Calculated properties

WC run on ZrV₂C₂ (Immm, #71) finished: V/N = 12.2 Å³ per atom
PBEsol run on M-type LuTaO₄ (C2/c, #15), biaxial ε∥ = +2%, (100) plane finished: V/N = 12.1 Å³ per atom; vs experimental value: unstrained LuTaO4 (P2/c): volume = 11.92 Å³/atom (diffraction)
PBEsol run on ZrAu₃ (Pmmn, #59), biaxial ε∥ = -3%, (010) plane finished: V/N = 17.5 Å³ per atom
rev-vdW-DF2 run on orthorhombic Sb₂Se₃ (Pnma, #62), +3% shear, axes [001] and [010] finished: hole effective mass (harmonic mean over directions) = 0.447 m₀, strain energy = 1.797 meV/atom, stress in shear = 0.692 GPa
SCAN run on Mn₂PtPdNi₂ (P4/mmm, #123) finished: electronic density of states near the Fermi level (within about 0.2 eV) = 0.551 states/eV per atom, electron spin polarization in an energy window around EF = -41.99 %, maximum site-projected spin moment = 3.932 μB
LDA+SOC run on Si₂Te₃ (P-31m, #162) finished: electronic density of states near the Fermi level (within about 0.2 eV) = 0.382 states/eV per atom
r2SCAN run on ScBiS3 (R3c), -2% biaxial strain in the (0001) plane finished: calculated energy gap = 1.78 eV
LDA run on PdPt₂CoGe₂ (P-6m2, #187) finished: electronic density of states near the Fermi level (within about 0.2 eV) = 0.551 states/eV per atom
PBEsol run on BaCdMnO4 (Fmm2) (remark: doubtful: it relaxed to a cell whose proportions differ from the given one's by over 8%) finished: hole effective mass (harmonic mean over directions) = 1.756 m₀, maximum site-projected spin moment = 2.551 μB
MACE-MPA-0 (machine-learned potential) run on Mn3C4 (Immm) finished: V/N = 8.1 Å³ per atom
optB88-vdW run on Zr₂IrRu₃ (R-3m, #166) (remark: doubtful: the average over energy may be far from the value at the Fermi level itself, and can even change the other way) finished: electronic density of states near the Fermi level (within about 0.2 eV) = 1.130 states/eV per atom
HSE06 run on LaY2In3Se6 (C2/m), C2/m order with 67% unlike pairs finished: calculated energy gap = 1.46 eV